DFT results

- Mg3Zn3S5Se [P3m1]: PBEsol cell volume per atom 21 Å³ per atom
- hexagonal ZrCo₃B₂ [P6/mmm], +1% [112̄0] uniaxial strain: PBE cell volume per atom 10 Å³ per atom; vs experiment: unstrained ZrCo3B2 (P6/mmm): volume = 10.39 Å³/atom (diffraction)